Calculations on Ni4AgCuSn2 (R-3m) (+2.25% uniaxial strain along [0001]) with DFT (r2SCAN) yield an electronic DOS in a window of about ±0.2 eV centered on the Fermi energy of 0.493 states/eV per atom.

When BaTiO3 (P4mm) is measured, the highest zone-centre phonon is 515 cm⁻¹ (single crystal, Raman). With rigid-ion Morse (force field), we obtain for cubic barium titanate (remark: without LO-TO splitting) a maximum zone-center phonon frequency (no LO-TO splitting) of 644 cm⁻¹.

Calculations on Mo3Co (Cmmm) with SevenNet-l3i5 (machine-learned potential) yield a lowest q = 0 optical phonon frequency ν_opt (minus sign if imaginary) of 77.61 cm⁻¹.

Calculations on HfTi3Si4 (Pmmm) with DFT (PBE) yield an average volume per atom of 15 A^3/atom.

Calculations on MgAgAs-type ErNiSb (-2.25% biaxial strain in the (001) plane) with DFT (PBEsol) (remark: doubtful) yield an electronic DOS in a window of about ±0.2 eV centered on the Fermi energy of 1.533 states/eV per atom and a spin polarization around the Fermi energy of -82.97 %.

With DFT (PBE), we obtain for CsTlSnF6 (P3m1) (remark: doubtful) a directionally averaged hole effective mass (harmonic mean) of 3.175 mₑ.

Calculations on K3NaTe2O6 (P-3) (-3.6% biaxial strain in the (0001) plane, other dimensions held) with optB86b-vdW yield a calculated smallest valence-to-conduction band gap at the same k-point of 3.814 eV.

Calculations on InGa3N4 (P3m1) with PET-OMat-S+D3(BJ) (machine-learned potential) yield an average volume per atom of 13 A^3/atom.

With GFN1-xTB (tight binding), we obtain for fluorite-type cobalt disilicide (-1.5% biaxial strain in the (111) plane, other dimensions held) a lowest q = 0 optical phonon frequency ν_opt (minus sign if imaginary) of 336.2 cm⁻¹.

With DFT (PBE), we obtain for Zr2TiN3 (P2/m) an electronic DOS in a window of about ±0.4 eV centered on the Fermi energy of 0.388 states/eV per atom.

With DFT (PBEsol), we obtain for a sheet of In6TeSe3S2 a ⟨d_NN⟩ of 2.609 Å, a thickness excluding van der Waals radii of 5.532 Å, a unit-cell parameter a of 6.913 Å and an In-site bond length averaged over the 4 nearest neighbours of 2.668 Å.

Experiment gives CuRhO2 (R-3m) an optical gap of 1.9 eV (roughly, at an unstated temperature, by diffuse reflectance, on a powder). With SCAN, we obtain for 3R-CuRhO2 (+2.4% biaxial strain in the (0001) plane) a calculated E_gap of 1.0 eV.